{"compound": "A15 Mo3Si", "space_group": "Pm-3n", "measured": "volume = 14.64 Å³/atom (diffraction)", "method": "HSE06+D3", "V/N [Å^3/atom]": 13.8}
{"compound": "FeB-type YNi", "space_group": "Pnma", "measured": "volume = 20.34 Å³/atom (diffraction)", "method": "PBEsol", "V/N [Å^3/atom]": 19.4}